DFT results

We ran r2SCAN on W3Ru (space group Pm-3n) and found that its bulk modulus is 322 GPa. When Ni2PdMn (space group P4/mmm) is calculated with PET-OMat-S (machine-learned potential), the bulk modulus is 158 GPa. We ran PBEsol on In3GaN2SbP (space group Cm) and found that its bulk modulus is 81 GPa. When ZnIr2Ca2Si (space group P4mm) is calculated with PET-MAD-S 1.6 (machine-learned potential), the bulk modulus is 48 GPa. We ran PBEsol on Y2SSe2 (space group Immm) and found that its bulk modulus is 47 GPa. When ZrTi3Hf2N6 (space group P-3m1) is calculated with PBEsol, the bulk modulus is 278 GPa. We ran PET-OMat-S (machine-learned potential) on AuInSn2 (space group P4/mmm) and found that its bulk modulus is 54 GPa. When half-Heusler IrTiAs is calculated with LDA, the bulk modulus is 197 GPa. When Zn5Cd2BeTe8 (space group R3m) is calculated with PBEsol, the bulk modulus is 48 GPa. We ran PBEsol on BiLi2RbCl6 (space group R-3) and found that its bulk modulus is 15 GPa. When Ba4PC (space group P2/m) is calculated with MACE-MPA-0 (machine-learned potential), the bulk modulus is 13 GPa. We ran PET-OMat-S (machine-learned potential) on GaYN2 (space group P3m1) (lattice fixed to that of YAlN2) and found that its bulk modulus is 135 GPa. When Al2CS (space group P-4m2) is calculated with PET-OMAD-S (machine-learned potential), the bulk modulus is 113 GPa. We ran PET-OMat-S (machine-learned potential) on LaYO2Te (space group I4mm) and found that its bulk modulus is 73 GPa. When MgAu2Hf (space group P4/mmm) is calculated with HSE06, the bulk modulus is 98 GPa. We ran PBE0 on V2AgCuO6 (space group R3) (remark: doubtful: it relaxed to a cell whose proportions differ from the given one's by over 8%) and found that its bulk modulus is 51 GPa. When Al2Ga2P2BiSb (space group Pmm2) is calculated with PET-OMAD-S (machine-learned potential), the bulk modulus is 60 GPa. When ZnK2Cs2Sb2 (space group R-3m) is calculated with PBEsol, the bulk modulus is 12 GPa. When WTa2SiC4 (space group P3m1) is calculated with MACE-MPA-0 (machine-learned potential), the bulk modulus is 196 GPa. In experiments on AlNbTiC (alloy, P63/mmc), the bulk modulus is 183 GPa (synchrotron XRD in diamond anvil cell). When AlNbTiC (space group P6_3mc) is calculated with PBEsol, the bulk modulus is 169 GPa. When AgCu (space group P-6m2) is calculated with PBEsol, the bulk modulus is 135 GPa. When Ga3Al2P3N2 (space group R3m) is calculated with PET-OMAD-S (machine-learned potential), the bulk modulus is 103 GPa. Experimentally, CdO (Fm-3m) has a bulk modulus of 147 GPa (powder, high-pressure X-ray diffraction). When CdO (space group P4_2/mnm) is calculated with r2SCAN, the bulk modulus is 91 GPa. When Mo2TaVC4 (space group R-3m) is calculated with PBEsol, the bulk modulus is 344 GPa.